{"compound": "CdZnSe2", "space_group": "R3m", "method": "PBE", "remark": "without LO-TO splitting", "ω_max(Γ) [cm-1]": 199}
{"compound": "AlSb", "space_group": "F-43m", "system": "-2.4% biaxial strain in the (001) plane", "method": "HSE06@PBE", "calculated band-gap energy [eV]": 1.6, "experimental value": "unstrained AlSb (F-43m): band gap 1.6 eV"}